Computed values

1. CsLaCdTe3 (Cmcm): HSE06 calculated band gap 2.41 eV
2. InAl3S4 (P63/mmc): r2SCAN+rVV10 density 2.91 g/cm³, energy above competing phases 137 meV/atom, cohesive energy 4.19 eV/atom
3. AlCrO3 (P6_3/mmc), (10-10) slab: r2SCAN surface energy 2.27 J/m²
4. ZnGeO3 (C2/c), carriers: electrons: HSE06 with spin-orbit coupling where it matters, at 300 K density-of-states mass of the electrons in HSE06 0.28 mₑ
5. KLiAgAsSe2S2 (C2): r2SCAN+rVV10 shear modulus 14 GPa, Young's modulus 36 GPa
6. Na3Ge3TaSi2O14 (P1): HSE06 calculated band gap 5.70 eV
7. Ag2ZnSiTe4 (I-4), H_{i} center: r2SCAN, against HSE06's band edges defect's donor level, below the conduction-band bottom 0.88 eV, defect's acceptor level, above the valence-band top 0.64 eV, defect's deepest level, from the nearer band edge 0.64 eV, formation energy of interstitial H⁺ at the valence-band top 1.12 eV
8. RhIrB2 (P-6m2): r2SCAN density 12.77 g/cm³, energy above competing phases 5 meV/atom, cohesive energy 6.55 eV/atom, states at Fermi level 0.13 per eV per atom
9. KZr6Te2 (I4/mmm): r2SCAN+rVV10 mean surface energy of the equilibrium shape 0.79 J/m², share of the equilibrium shape on its main form of face 56 %, flatness of the equilibrium shape 2.75, elongation of the equilibrium shape 1, sphericity of the equilibrium shape 0.78, formation energy of a 5 nm particle -0.334 eV per atom
10. CrRhO3 (R-3): r2SCAN+U density 6.62 g/cm³, energy above competing phases 34 meV/atom
11. cubic BaTiO3 (Pm-3m): HSE06 formation energy -3.22 eV per atom; vs expt.: BaTiO3 (P4mm): formation enthalpy -1660 kJ/mol (298 K, Barin's thermochemical tables)
12. TiV4O12 (P213): r2SCAN+U volume 15.8 Å³ per atom